DFT results

Q: What does transition-state theory on rev-vdW-DF2//r2SCAN+rVV10 (no better than guessing on published processes) give for the initial uptake of (cyclopentadienyl)tris(dimethylamido)hafnium after the inhibitor acetylacetone (enol) (100 Pa; a full layer wherever it stays) on bare Cu(111) versus amorphous HfO2 with 6.7 OH per nm² (precursor at 10 Pa) (remark: this method missed its lab check on sticking probabilities; first steps on ideal surfaces, not a film's selectivity; one patch of a glass that a learned potential made; this approach missed its lab check on selectivity; uptake on Cu(111) is rough; uptake on HfO2 is rough)?
A: The log10 of the uptake rate ratio of Cu(111) to HfO2 at 150 °C is 29.0 and the log10 of the uptake rate ratio of Cu(111) to HfO2 at 250 °C is 24.4.

Task: estimate the PBEsol ΔSCF on r2SCAN+rVV10 geometries result for a surface Ru atom (bonded to H, 6 Al and 4 Ru, and to C of the adsorbate; level with the adsorbate-free surface's top heavy atom) beside reacted HfCp(NMe2)3 (split into C11H22HfN3 (on Al and Ru) and H (on Ru)) on bare, unpassivated (110) RuAl (adsorption density 1.00 nm⁻²) (remark: its lab check passed, but had no case like this; other products may be lower).
Answer: Ru 3d5/2 relative binding energy (substrate line set to zero) -0.01 eV

Q: What does r2SCAN-D4//ωB97X-D3(BJ) give for the gas-phase EI fragmentation pathway ZrCl2(NH2) + e⁻ → [ZrCl2]⁺ + NH2 + 2e⁻ (remark: not checked against measurements)?
A: The thermodynamic threshold (T = 0 K) is 11.62 eV.

Q: What does hybrid DFT (HSE06) give for Br at an interstitial site (Br_i) in monoclinic HfO2 (ground-state configuration along the migration path) (remark: a rival form or path lies close; not checked against measurements)?
A: The relaxation volume for q = +1, EF at the VBM is 20.3 Å³ and the ΔV_rel (q = +1, EF = EC) is 20.3 Å³.

Task: estimate the transition-state theory on ωB97M-V//r2SCAN+rVV10 result for tricarbonyl(1,3-cyclohexadiene)ruthenium adsorbed on β-Si3N4(0001) surface with OH and NH densities of 6.0 and 6.0 nm⁻², respectively (1.50 nm² periodic slab model) (remark: not checked against measurements; the slab has a lower form).
Answer: Arrhenius desorption activation energy of the intact molecule at 250 °C 0.60 eV, log10 of the rate constant for non-dissociative desorption in s⁻¹ at 150 °C 10.8, log10 of the rate constant for non-dissociative desorption in s⁻¹ at 250 °C 12.2 and log10 of the rate constant for non-dissociative desorption in s⁻¹ at 350 °C 13.1

Q: What does LAK on r2SCAN geometries give for an O atom (neighbours Ga at 1.91 Å (which has 3 O), Zn at 1.99 Å (4 O), Zn at 2.06 Å (5 O), Zn at 2.12 Å (5 O); 2.01 Å from the defect) at an O vacancy (charge +1; the missing O was bonded to 2 In and 1 Ga; nearest metals Ga at 1.3 Å, In at 2.3 Å, In at 3.0 Å, Zn at 3.1 Å and Zn at 3.6 Å) in amorphous InGaZnO4 (cooled at 270 K/ps) (remark: a learned potential made the glass; it may ionize in a larger cell; this form is never the stable one in HSE06)?
A: The Ns↑ − Ns↓ in the atom's PAW sphere is 0.008 electrons and the p-electron spin moment of the atom within its PAW sphere is 0.066 electrons.

Task: estimate the ωB97M-V/SMD//B3LYP-D4 with 12 explicit outer waters result for [Ti(C6H6NO6)(OH)(H2O)] dissolved in water (octahedral, singlet, ligand bound by 1 amine N and 3 carboxyl O; ligand, in any protonation state: nitrilotriacetate).
Answer: net intrinsic atomic orbital charge of the outer-sphere water molecules 0.10 e

Q: What does BEEF-vdW on rev-vdW-DF2 geometries give for an ordered monolayer of the carboxylic acid C13H10O2 (R-COOH → RCOO* + ½ H2, R = biphenyl-4-yl) on bare Ru(0001) (remark: this kind of calculation missed its lab check)?
A: The surface density that minimises the energy per adsorbed molecule (3.17, 3.97 and 4.54 compared) is 3.97 molecules/nm².

Task: estimate the r2SCAN+rVV10 result for tetragonal ZrO2:Lu,Ta (P42/nmc, 6.25% Lu and 6.25% Ta relative to all cations) (zero pressure, one Zr28Lu2Ta2O64 SQS).
Answer: V/N_cation 33.65 Å³

Task: estimate the r2SCAN+rVV10 result for the etch step (*Ge)2(*SiH)GeH + HF(g) → (*Ge)2(*SiH)GeF + H2(g) (HF replacing H) on Si0.5Ge0.5(100) (2×1) reconstruction with one H on each atom of the dimers (in-plane supercell area: 1.22 nm2) (remark: one random arrangement of the alloy).
Answer: r(Ge-F) at the TS, bond formed 2.16 Å, H-H distance at the transition state (a bond that the reaction forms) 0.90 Å, r(F-H) at the TS, bond broken 1.34 Å, r(Ge-H) at the TS, bond broken 1.89 Å and lower bound on the magnitude of the transition-state imaginary frequency 959 cm^-1

Task: estimate the r2SCAN-D4//ωB97X-D3(BJ) result for the gas-phase ion-pair formation e⁻ + SnMe2I2 → SnMeI2⁻ + CH3⁺ + e⁻ (remark: not checked against measurements).
Answer: thermodynamic threshold (T = 0 K) 9.52 eV

Q: What does RPBE on rescaled PBEsol geometries give for a (201)-oriented AlNi surface in Pm-3m (unreconstructed stepped surface with Al-terminated (100) terraces, edge termination favoured by PBEsol at midpoint chemical potentials, minimum coordination number 8 (on Al), Al-deficient by 0.5 atoms per period vs. bulk and terraces) (remark: not checked against measurements)?
A: The E_vac − EF is 4.23 eV.
In experiments on AlNi (Pm-3m), the work function is 4.8 eV (single crystal, (110) face).

Task: estimate the HSE06 on r2SCAN+rVV10 geometries result for a free-standing (100) film of 6 cation layers cut from brookite (Pbca) TiO2 (indexed on a 9.2 × 5.4 × 5.1 Å cell, bare) (remark: not checked against measurements; the k-mesh can miss a band edge).
Answer: mean ionization potential (IP) of the top and bottom surfaces 8.87 eV, mean of the top- and bottom-surface EAs 4.99 eV and calculated band gap Eg (counting any surface states) 3.88 eV

Task: estimate the B2GP-PLYP-D3(BJ)//ωB97X-D3(BJ) result for the gas-phase electron-impact dissociative ionization MoSF4 + e⁻ → S⁺ + MoF4 + 2e⁻ (remark: not checked against measurements).
Answer: thermodynamic threshold (T = 0 K) 14.37 eV

Task: estimate the hybrid DFT (HSE06) result for a threefold-coordinated Ga with a dangling bond, bonded to two As and one O, near the interface of Al2O3 on the cation-terminated In0.5Ga0.5As(001) surface (0.5 Å into the In0.5Ga0.5As from interface 1, the upper cation-terminated (001) face of In0.5Ga0.5As against Al2O3, total charge +1, reaction: Ga-H + H in a bond of the channel → bare Ga + H2) (remark: one path at one site in one model; the bonds that change differ from those named; not checked against measurements).
Answer: saddle-point energy referenced to the lone neutral dangling bond, a free H2 molecule and a hole at the In0.5Ga0.5As VBM 0.31 eV

Task: estimate the DFT (r2SCAN) result for H interstitial in amorphous In-Ga-O (In:Ga = 3:1) (averaged over sites) (remark: a learned potential made the glass; not checked against measurements; leaves out levels buried in the valence band, so may be too shallow; some of its traps are shallow in r2SCAN, and may ionise in a larger cell).
Answer: filled Kohn-Sham defect level relative to the conduction band minimum (charge -1, as a hydroxyl beside two trapped electrons) -0.17 eV